Simulation summary

[WC] orthorhombic ordered W₀.₅Mo₀.₅ (Cmmm), biaxial ε∥ = -3.6%, (001) plane: atomic volume = 15 A^3/atom
[MACE-MPA-0 (machine-learned potential)] orthorhombic Mn₂Fe₃Ni₇ (Fmmm), biaxial ε∥ = +1%, (001) plane: E_strain = 2.728 meV per atom, average of the two in-plane principal stresses (tension taken as positive) = 3.784 GPa
[SevenNet-0+D3(BJ) (machine-learned potential)] trigonal ordered Ge₀.₂₅Si₀.₇₅O₂ (P312): energy relative to the P3 ordering = -0.708 meV per atom
[DFT-LDA] tetragonal Ni₃Ag₄ (I4/mmm) (remark: doubtful: it includes the strain energy of another functional's geometry): E_f = 0.2 eV/atom
[DFT-LDA] B2 cobalt aluminide: density of states within about 0.2 eV of the Fermi energy = 0.423 states/eV per atom, average vF = 2.991 10⁵ m/s
[GGA-PBE] Ag3AuCu2Sn2 (Amm2), at 5 GPa: density of states within about 0.2 eV of the Fermi energy = 0.268 states/eV per atom
[r²SCAN] cubic Cs₂AuInBr₆ (Fm-3m), at p = 1.5 GPa: density of states within about 0.2 eV of the Fermi energy = 0.123 states/eV per atom
[PBE+D4] B2 AuZn (Pm-3m): C44 = 57.73 GPa, ν (Hill average) = 0.415 [observed: C44 54.52 GPa (single crystal, ultrasonic pulse echo)]
[LAK] trigonal Ga₄TeSeS₂ (P3m1): hole effective mass mh* harmonically averaged over directions = 0.273 m_e
[WC] hexagonal ordered Ta₀.₅Nb₀.₅C (P-6m2) (remark: doubtful: it includes the strain energy of another functional's geometry): E_f = -0.5 eV/atom
[GGA-PBE] monoclinic LaLuTa₂S₈ (Cm), cell parameters taken from LaScTa₂S₈: theoretical bandgap energy = 0.8 eV
[GGA-PBE] orthorhombic GaInAsSb (Pmm2): longest center-to-vertex distance in the Ga coordination polyhedron = 2.680 Å
[revPBE] AgAl3 (Pm-3m): density of states within about 0.2 eV of the Fermi energy = 0.342 states/eV per atom, average vF = 12.93 10⁵ m/s
[PET-OMat-S (machine-learned potential)] rock-salt indium monotelluride, at p = 2 GPa: atomic volume = 30 A^3/atom [observed: InTe (Fm-3m) at ambient pressure: volume 29.22 Å³/atom (diffraction)]
[PBE+D3(BJ)] CrB-type calcium monosilicide: density of states within about 0.2 eV of the Fermi energy = 0.427 states/eV per atom
[PET-OMat-S (machine-learned potential)] trigonal NiAl₂ (P-3m1): atomic volume = 14 A^3/atom